Computed values

Ba₅Pd₆Ge₆ [Im3̄m] | a learned potential, Reuss's bound at 300 K, on a structure that the potential relaxed and DFT didn't | Reuss-averaged bulk modulus BR at room temperature (ML potential) 65.4 GPa
Ca2LaAlO5 [P4mm] | PET-MAD, Reuss's bound at 300 K (on a structure that the potential relaxed and DFT didn't) | Reuss-averaged bulk modulus BR at room temperature (ML potential) 133 GPa
CaPdZn [P6̄2m] | PET-OMAD, Reuss's bound at 300 K (on a structure that the potential relaxed and DFT didn't) | Reuss-averaged bulk modulus BR at room temperature (ML potential) 73 GPa
B1 NbC | PET-OMAD, Reuss's bound at 300 K, on a structure that the potential relaxed and DFT didn't | Reuss-averaged bulk modulus BR at room temperature (ML potential) 261.7 GPa [measured: bulk modulus = 300 GPa (room-temperature experiment of Brown et al. 1966)]